DFT results

With PBEsol, we obtain for CrTiCN (space group Cm) (at 4.5 GPa) a volume of 8.8 Å³ per atom.
Calculations on monoclinic Ti<sub>4</sub>Nb<sub>4</sub>C<sub>5</sub> (titanium niobium carbide) (space group #8) ((001) biaxial strain, ε = +3.6%) with PBEsol yield a volume of 13.1 Å³ per atom.
Calculations on W2MoReSe8 (space group P3m1) (at 8 GPa) with PBE+D3(BJ) yield a volume of 17.7 Å³ per atom.
With PBEsol, we obtain for tetragonal Cs<sub>2</sub>SbCl<sub>6</sub> (space group #141) a volume of 30.6 Å³ per atom.
Calculations on RuB2-type OsB<sub>2</sub> (at p = 8 GPa) with SevenNet-0 (machine-learned potential) yield a volume of 9.1 Å³ per atom. In experiments on OsB2 (Pmmn) at ambient pressure, the volume is 9.18 Å³/atom (diffraction).
Calculations on Pb2SiGe3 (space group Cm) with r2SCAN yield a volume of 27.8 Å³ per atom.
Calculations on orthorhombic Sn<sub>2</sub>GeC<sub>7</sub> (space group #44) with PET-OMat-S (machine-learned potential) yield a volume of 11.9 Å³ per atom.
With PBE, we obtain for high cristobalite (SiO<sub>2</sub>) ((110) biaxial strain, ε = -1%) a volume of 17.1 Å³ per atom. In the lab, unstrained SiO2 (Fd-3m) shows a volume of 15.04 Å³/atom (diffraction).
With PBE, we obtain for Ga4P3As (space group Amm2) (at 1.5 GPa) a volume of 21.1 Å³ per atom.
Calculations on rhombohedral Si<sub>5</sub>C<sub>4</sub>Sn (space group #160) (at p = 4.5 GPa) with GFN1-xTB (tight binding) yield a volume of 12.8 Å³ per atom.
Calculations on Ag with EAM (force field) yield a volume of 17.1 Å³ per atom. Measurements on Ag (Fm-3m) find a volume of 17.06 Å³/atom (diffraction).
Calculations on tetragonal MgGeSi<sub>2</sub>P<sub>4</sub> (space group #82) with PBE yield a volume of 21.0 Å³ per atom.